Simulation summary

Calculations on a thin (001)-oriented layer of NaAsF6 (about 8 Å thick (on the ordered crystal's own axes), with Cl for the outermost F) with HSE06 yield an ionization energy of 9.35 eV.

With PBE+D3, we obtain for a two-dimensional crystal of InGaSSe (P3m1) (2 layers) (remark: doubtful) an ionization energy of 5.47 eV.

Experiment gives SnO (P4/nmm) an ionisation energy of 4.65 eV (film, p-type, measured in air, photoelectron spectroscopy in air). With HSEsol, we obtain for a two-dimensional crystal of SnO (Pmn21) (2 layers) an ionization energy of 5.84 eV.

With PBEsol, we obtain for In2Al3P2As3(11-20) (R3m) (6.1 Å film) an ionization energy of 5.35 eV.

Calculations on AgBiPI(11-20) (R3m) (8.1 Å film) with PBE yield an ionization energy of 4.88 eV.

With PBE, we obtain for Mg2CdZnO4(010) (Cm) (8.4 Å film) an ionization energy of 5.65 eV.

Calculations on MgHf2O5(001) (Cmcm) (5.2 Å film) with PBE yield an ionization energy of 5.49 eV.

Calculations on Ge5Si(010) (Imm2) (6.1 Å film, hydrogen-capped) with HSE06@PBE yield an ionization energy of 5.09 eV.

Calculations on the (11-20) surface of MgCdZnTe3 (P3m1) (4.5 Å film) with PBE yield an ionization energy of 5.62 eV.

With HSE06@PBE, we obtain for a sheet of MoSeTe (P3m1) (1 layer) (remark: doubtful) an ionization energy of 5.61 eV.

Calculations on thortveitite-type In2Si2O7(110) (15.6 Å film) with LDA yield an ionization energy of 7.52 eV.

With PBEsol, we obtain for TiGeCSi(11-20) (P3m1) (5.4 Å film) an ionization energy of 4.69 eV.

With HSE06@PBE, we obtain for HfSiC2(11-20) (P3m1) (8.3 Å film) an ionization energy of 4.17 eV.

In experiments on SnSe (orthorhombic (GeS-type, Pnma)), the ionisation energy is 4.92 eV ((100) face, XPS secondary cut-off). Calculations on rock-salt SnSe(001) (Fm-3m) (8.9 Å film) with MS2 yield an ionization energy of 4.06 eV.

With PBE, we obtain for CdCaAsCl(11-20) (P-6m2) (9.3 Å film) an ionization energy of 4.51 eV.

Calculations on a two-dimensional crystal of Sn2S3Se (Pm) (1 layer) with PBE+D3(BJ) (remark: doubtful) yield an ionization energy of 6.40 eV.

Calculations on monoclinic HfO2(001) (13.2 Å film) with r2SCAN yield an ionization energy of 7.36 eV.

With PBE, we obtain for zinc-blende AlP(110) (11.7 Å film) an ionization energy of 5.72 eV.

With PBE, we obtain for a neutral vacant Te site (VTe) (site 1 of 6) in a sheet of Bi3SbTe6 (20-atom cell) an ionization energy of 4.90 eV.

Calculations on In2PAs(11-20) (R3m) (8.6 Å film) with PBE+D3(BJ) yield an ionization energy of 5.07 eV.

Calculations on the (11-20) surface of Cd2SSe (P3m1) (8.4 Å film) with HSE06@PBE yield an ionization energy of 6.57 eV.

With r2SCAN, we obtain for a (110) film of CaTe (about 9 Å thick, with Cd for the outermost Ca) an ionization energy of 5.57 eV.

As measured, ZnSe (F-43m) has an ionisation energy of 6.7 eV (approximate value). With HSE06@PBE, we obtain for the (11-20) surface of wurtzite ZnSe (P63mc) (7.9 Å film) an ionization energy of 6.52 eV.

Calculations on BiSb3SeTe5(010) (Cm) (8.5 Å film) with PBE+D4 yield an ionization energy of 4.76 eV.

With LDA, we obtain for a two-dimensional crystal of InTe (P63/mmc) (3 layers) an ionization energy of 5.12 eV.

Calculations on a sheet of Sn3S2Se4 (Cm) (2 layers) with HSE06@PBE (remark: doubtful) yield an ionization energy of 6.32 eV.

With r²SCAN+rVV10, we obtain for ZrTiO4(100) (Pmma) (9.7 Å film) an ionization energy of 6.69 eV.

With HSE06@PBE, we obtain for GaAl2Sb3(11-20) (P3m1) (8.8 Å film) an ionization energy of 5.06 eV.

Calculations on the (001) surface of alpha-cristobalite GeO2 (P41212) (9.1 Å film) with revPBE+D3 yield an ionization energy of 7.87 eV.

With PBE, we obtain for the (100) surface of PbRuO4 (P-421m) (4.7 Å film) an ionization energy of 5.35 eV.

In the lab, TiO2 (P42/mnm) shows an ionisation energy of 7.36 eV (single crystal, (001) face, photoelectron spectroscopy). Calculations on TiO2-II(001) (4.9 Å film) with PBEsol yield an ionization energy of 7.01 eV.

With LDA, we obtain for Ge2Sb2Te5(010) (Cm) (6.0 Å film) an ionization energy of 4.75 eV.